Q: What does AM05 give for Ba2Sr2Cu [#123]?
A: The enthalpy of formation is 0.2 eV/atom.

Task: estimate the HSE06 result for W2VSi6 [#69] (remark: doubtful: it includes the strain energy of another functional's geometry).
Answer: enthalpy of formation -0.4 eV/atom

Q: What does r2SCAN give for In6AlAs6Sb [#160]?
A: The enthalpy of formation is -0.4 eV/atom.

Q: What does r2SCAN give for RbKBr2F2 [#63]?
A: The enthalpy of formation is -2.0 eV/atom.

Task: estimate the r2SCAN result for La3AgO6 [#10].
Answer: enthalpy of formation -2.9 eV/atom

Q: What does PET-OMat-S (machine-learned potential) give for Ti2Ru3P2 [#160]?
A: The enthalpy of formation is -0.7 eV/atom.

Q: What does r2SCAN give for HfNi [#129]?
A: The enthalpy of formation is -0.2 eV/atom.
Measurements on HfNi (Cmcm) find a formation enthalpy of -96.7 kJ/mol (by direct synthesis calorimetry).

Q: What does HSE06 give for HfAu4Si [#65]?
A: The enthalpy of formation is -0.2 eV/atom.

Task: estimate the optB88-vdW result for InPd [#194].
Answer: enthalpy of formation -0.4 eV/atom
As measured, InPd (Pm-3m) has a formation enthalpy of -122.8 kJ/mol (powder, 320 K, liquid-tin solution calorimetry).

Task: estimate the optB88-vdW result for HfZr4Ag [#123] (remark: doubtful: it includes the strain energy of another functional's geometry).
Answer: enthalpy of formation 0.0 eV/atom

Task: estimate the r2SCAN result for CsVTe2 [#15].
Answer: enthalpy of formation -0.9 eV/atom

Q: What does PBEsol+D3(BJ) give for GaAlPSb [#25] (remark: doubtful: it includes the strain energy of another functional's geometry)?
A: The enthalpy of formation is -0.2 eV/atom.

Q: What does PET-MAD-S 1.6 (machine-learned potential) give for AgScS2 [#122]?
A: The enthalpy of formation is -1.3 eV/atom.

Q: What does SevenNet-0+D3(BJ) (machine-learned potential) give for Li2CdSiS2Te2 [#42]?
A: The enthalpy of formation is -0.8 eV/atom.

Task: estimate the r2SCAN result for LiCaCO3F [P-6m2].
Answer: enthalpy of formation -2.5 eV/atom

Task: estimate the r2SCAN result for NaZnAs [#186] (remark: doubtful: it includes the strain energy of another functional's geometry).
Answer: enthalpy of formation -0.5 eV/atom

Q: What does rVV10 give for Tl3SeCl [#12]?
A: The enthalpy of formation is -0.6 eV/atom.

Q: What does GAM give for Ba4SbP [P4/mmm]?
A: The enthalpy of formation is -0.4 eV/atom.

Q: What does r2SCAN+D4 give for LiSrTlCl6 [#149]?
A: The enthalpy of formation is -1.8 eV/atom.

Q: What does HSE06 give for BaSr3Li4Sb4 [C2/m]?
A: The enthalpy of formation is -1.1 eV/atom.

Q: What does PET-OMat-S (machine-learned potential) give for NbPtCu4 [#216]?
A: The enthalpy of formation is -0.2 eV/atom.

Task: estimate the rSCAN result for LiGaSe2 [P-4m2].
Answer: enthalpy of formation -1.0 eV/atom

Task: estimate the LDA result for Ca4AsSe2Cl [#139].
Answer: enthalpy of formation -2.0 eV/atom

Q: What does OFR2 give for IrPt3 [#47]?
A: The enthalpy of formation is 0.1 eV/atom.